{"formula": "tantalum niobium phosphide (Ta3NbP8)", "sg": "P1, No. 1", "xc": "MACE-MPA-0 (machine-learned potential)", "atomic volume [Å³ per atom]": 16}
{"formula": "yttrium iron germanide (YFe4Ge2)", "sg": "P42/mnm, No. 136", "xc": "PBEsol", "atomic volume [Å³ per atom]": 14}
{"formula": "NbW3Rh4Ni8", "sg": "I4/mmm", "xc": "PBEsol", "atomic volume [Å³ per atom]": 13}
{"formula": "niobium molybdenum carbide (NbMoC2)", "sg": "P-62m, No. 189", "xc": "PBEsol", "atomic volume [Å³ per atom]": 11}
{"formula": "Ba-Pd-Al compound BaPd2Al", "sg": "Pmmn, No. 59", "xc": "PBEsol", "atomic volume [Å³ per atom]": 23}
{"formula": "GaAlSe3", "sg": "R3c", "xc": "SevenNet-0 (machine-learned potential)", "atomic volume [Å³ per atom]": 22}
{"formula": "silver(I) selenate", "sg": "Fddd, No. 70", "expt.": "volume 14.60 Å³/atom (diffraction)", "xc": "r2SCAN+D3(BJ)", "atomic volume [Å³ per atom]": 14}
{"formula": "PbZnSe2", "sg": "P63mc", "xc": "rev-vdW-DF2", "atomic volume [Å³ per atom]": 27}
{"formula": "rock-salt YN", "sg": "Fm-3m", "expt.": "volume 14.50 Å³/atom (diffraction)", "xc": "HSE06", "atomic volume [Å³ per atom]": 15}
{"formula": "Cd4As5P3", "sg": "P1, No. 1", "xc": "SevenNet-l3i5 (machine-learned potential)", "atomic volume [Å³ per atom]": 27}
{"formula": "barium calcium arsenide (BaCaAs2)", "sg": "P-62m, No. 189", "xc": "PBEsol", "atomic volume [Å³ per atom]": 30}
{"formula": "SrCF", "sg": "C2/m", "xc": "SevenNet-0 (machine-learned potential)", "atomic volume [Å³ per atom]": 18}
{"formula": "Ga2InAs2Sb", "sg": "Imm2, No. 44", "xc": "r2SCAN", "atomic volume [Å³ per atom]": 27}
{"formula": "RbAuS2", "sg": "P4/mbm", "xc": "PBEsol", "atomic volume [Å³ per atom]": 26}
{"formula": "Hf-Ti-Ga-Al compound HfTiGa4Al6", "sg": "I-42m, No. 121", "xc": "PET-OMAD-S (machine-learned potential)", "atomic volume [Å³ per atom]": 17}
{"formula": "Y2CuGa", "sg": "Fm-3m", "xc": "PBEsol", "atomic volume [Å³ per atom]": 21}